Task: estimate the rev-vdW-DF2 result for TiNbSb (space group I4/mmm).
Answer: cell volume per atom 19.7 Å^3/atom

Task: estimate the LAK result for Cd$_4$Te$_3$O (space group P$\bar{4}$3m) (remark: doubtful: it includes the strain energy of another functional's geometry).
Answer: mixing energy relative to CdTe and CdO in the F$\bar{4}$3m structure 130.8 meV per atom

Task: estimate the rVV10 result for Fe$_3$CoPd$_2$ intermetallic (space group P4/mmm) (lattice fixed to that of Fe$_3$CoNi$_2$).
Answer: calculated E$_{gap}$ 0.00 eV

Task: estimate the DFT-r2SCAN result for Ag$_2$In$_2$Se$_3$S (space group Pm) (+2% [010] uniaxial strain, lateral dimensions fixed).
Answer: lowest Γ-point phonon frequency excluding acoustic modes (imaginary reported as negative) 16.71 1/cm

Q: What does DFT-r2SCAN give for B2 NiMn (+1.6% [110] uniaxial strain, lateral dimensions fixed)?
A: The lowest Γ-point phonon frequency excluding acoustic modes (imaginary reported as negative) is 247.5 1/cm.

Task: estimate the DFT-PBEsol result for Ti$_2$Ag intermetallic (space group I4/mmm).
Answer: ρ(300 K) 25.1 μΩ-cm

Q: What does DFT-r2SCAN give for SrCuInSe$_3$ (strontium copper indium selenide) (space group P2$_1$/m) (remark: doubtful)?
A: The reciprocal of the direction-averaged inverse hole effective mass is 0.833 m₀.

Task: estimate the DFT-PBEsol result for Ta$_3$Tl intermetallic (space group P4/mmm) (under an applied pressure of 4.5 GPa).
Answer: lowest Γ-point phonon frequency excluding acoustic modes (imaginary reported as negative) 113.2 1/cm

Task: estimate the DFT-HSE06 result for wolframite indium niobate.
Answer: cell volume per atom 12.0 Å^3/atom
As measured, it has a volume of 11.96 Å³/atom (diffraction).

Q: What does LDA+SOC give for La2C (space group P-3m1) (remark: doubtful: it includes the strain energy of another functional's geometry)?
A: The heat of formation is -0.08 eV/atom.

Q: What does optB88-vdW give for Sn$_3$Pb$_2$SeTe$_4$ (space group C2/m) (remark: doubtful: the gap is so narrow that the bands may be inverted)?
A: The electron effective mass m* is 0.11 m₀.

Q: What does DFT (LDA) give for CdZn$_3$S$_2$Se$_2$ (space group R3m)?
A: The electron effective mass m* is 0.10 m₀.

Q: What does r2SCAN+rVV10 give for TiNbGa$_6$ intermetallic (space group P4/mmm)?
A: The cell volume per atom is 15.4 Å^3/atom.

Q: What does DFT-PBEsol give for rock salt gallium(III) nitride (space group Fm$\bar{3}$m) (remark: without LO-TO splitting)?
A: The maximum zone-center phonon frequency (no LO-TO splitting) is 242 1/cm.
Experiment gives GaN (F-43m) a highest zone-centre phonon of 552 cm⁻¹.

Task: estimate the DFT-PBEsol result for Hf$_2$WAg intermetallic (space group P4/mmm).
Answer: lowest Γ-point phonon frequency excluding acoustic modes (imaginary reported as negative) 94.15 1/cm, e-ph resistivity at 300 K (I ∥ ab) 24.25 μΩ-cm, phonon contribution to the c-axis resistivity at 300 K 20.58 μΩ-cm, electron-phonon coupling strength λ 0.492 and 300 K electron mean free path 5.065 nm

Task: estimate the EAM (force field) result for CoNi$_2$Pt$_3$Cu$_6$ intermetallic (space group C2/m).
Answer: polycrystalline shear modulus in the Voigt-Reuss-Hill approximation 49.57 GPa, Young's modulus (Voigt–Reuss–Hill average) 134.3 GPa, maximum zone-centre vibrational frequency of the computational cell 283.4 1/cm, mixing energy relative to CoPtCu$_2$ and NiPtCu$_2$ in the R$\bar{3}$m structure 0.115 meV per atom, ν$_H$ 0.355 and polycrystalline longitudinal sound velocity 4.109 km/s

Q: What does DFT-HSE06 give for CaCoGeSi$_2$ (space group I4mm)?
A: The density of electronic states g(E) within roughly 0.2 eV on either side of the Fermi level is 0.256 states/eV per atom, the polycrystalline shear modulus in the Voigt-Reuss-Hill approximation is 39.52 GPa, the Young's modulus (Voigt–Reuss–Hill average) is 105.7 GPa, the stiffness matrix element C11 is 141.0 GPa, the stiffness matrix element C12 is 93.14 GPa and the stiffness matrix element C13 is 78.33 GPa.

Task: estimate the optB88-vdW result for Au$_2$SiS$_3$ (space group Cc).
Answer: reciprocal of the direction-averaged inverse hole effective mass 0.654 m₀

Task: estimate the DFT-PBEsol result for TiSi2Se6 (space group P-31m).
Answer: bulk modulus 86 GPa

Q: What does DFT-r2SCAN give for HfZrMoPd (space group P4mm)?
A: The e-ph resistivity at 300 K (I ∥ ab) is 18.88 μΩ-cm, the phonon contribution to the c-axis resistivity at 300 K is 23.16 μΩ-cm, the electron-phonon coupling strength λ is 0.412 and the 300 K electron mean free path is 7.608 nm.

Task: estimate the PET-OMat-S (machine-learned potential) result for NbNiSn (space group P63/mmc).
Answer: bulk modulus 151 GPa

Q: What does r2SCAN+D3(BJ) give for Ga$_2$AlP$_2$As (space group I$\bar{4}$m2) (-0.75% (001) biaxial strain)?
A: The elastic strain energy is 1.054 meV per atom and the average of the two in-plane principal stresses (tension taken as positive) is -1.075 GPa.

Task: estimate the DFT-r2SCAN result for zinc-blende CdTe (space group F-43m) (+1.6% uniaxial strain along [110]).
Answer: lowest Γ-point phonon frequency excluding acoustic modes (imaginary reported as negative) 133.8 1/cm

Q: What does HSEsol give for MgIr3 (space group Imm2)?
A: The cell volume per atom is 13.9 Å^3/atom.

Q: What does MACE-MPA-0 (machine-learned potential) give for InAgCu$_2$Sn$_8$ intermetallic (space group I4/mmm)?
A: The polycrystalline shear modulus in the Voigt-Reuss-Hill approximation is 5.01 GPa, the Young's modulus (Voigt–Reuss–Hill average) is 14.54 GPa, the stiffness matrix element C11 is 71.26 GPa, the stiffness matrix element C12 is 42.73 GPa, the stiffness matrix element C13 is 41.39 GPa and the stiffness matrix element C33 is 61.87 GPa.

Q: What does DFT-PBEsol give for ZrNbVN$_3$ (zirconium niobium vanadium nitride) (space group P6$_3$22)?
A: The heat of formation is -1.22 eV/atom.

Q: What does DFT-PBEsol give for In2SSeTe (space group #9)?
A: The bulk modulus is 15 GPa.

Task: estimate the DFT (LDA) result for HfScB$_4$ (hafnium scandium boride) (space group P6/mmm) (superlattice period 1 + 1).
Answer: calculated E$_{gap}$ 0.00 eV

Task: estimate the DD-r2SCANH result for hafnium tungstate (HfW$_2$O$_8$) (space group P$\bar{3}$m1) ((0001)-plane biaxial strain: +1.6%, cell clamped out of plane).
Answer: calculated direct band gap 6.934 eV

Q: What does DFT-PBEsol give for LuInO$_3$ (lutetium indium oxide) (space group P2$_1$/m) (lattice fixed to that of LuYO$_3$)?
A: The calculated E$_{gap}$ is 1.38 eV.

Task: estimate the DFT-PBEsol result for BaSr$_2$Bi$_2$ intermetallic (space group P$\bar{3}$m1).
Answer: reciprocal of the direction-averaged inverse hole effective mass 0.149 m₀, polycrystalline shear modulus in the Voigt-Reuss-Hill approximation 12.73 GPa, Young's modulus (Voigt–Reuss–Hill average) 32.84 GPa, stiffness matrix element C11 51.71 GPa and stiffness matrix element C12 20.79 GPa

Q: What does DFT (LDA) give for Ag$_2$CuAsTe$_4$ (space group I$\bar{4}$)?
A: The density of electronic states g(E) within roughly 0.2 eV on either side of the Fermi level is 0.331 states/eV per atom.